Computed values

Compound; Space group; Case; Functional; Mean atomic volume [Å³/atom]; experimental value
LaCu2Si2; I4/mmm; -; PET-OMat-S (machine-learned potential); 17.1; -
Sn₂Cu₅Pd; Pm; +1% uniaxial strain along [100]; GGA-PBEsol; 14.2; -
AgTa₃; Pm3̄m; -; GGA-PBEsol; 17.3; -
NbAlSr₃O₇; I4mm; -0.5% biaxial strain in the (001) plane; MACE-MPA-0 (machine-learned potential); 13.8; -
SnSi₄Ge₅; I4̄; -0.8% uniaxial strain along [001]; GFN1-xTB (tight binding); 23.8; -
PdIr; R-3m; +2.4% biaxial strain in the (0001) plane; PET-OMat-S (machine-learned potential); 15.3; -
AlGaO₃; R3m; +1.6% biaxial strain in the (11-20) plane; MACE-MPA-0 (machine-learned potential); 10.0; -
Tl₆SiGeF₁₄; Cmmm; at 1.5 GPa; r²SCAN; 16.1; -
Zn₃Pb₃S₅Te; P3m1; -; r²SCAN; 28.0; -
InGaAlSb3; Cm; -; GGA-PBEsol; 30.7; -
Pb8Cd2S5Te5; Cm; -; GGA-PBE; 31.2; -
cubic barium zirconate; Pm3̄m; +1% uniaxial strain along [111]; GGA-PBE; 15.3; unstrained BaZrO3 (Pm-3m): volume 14.73 Å³/atom (diffraction)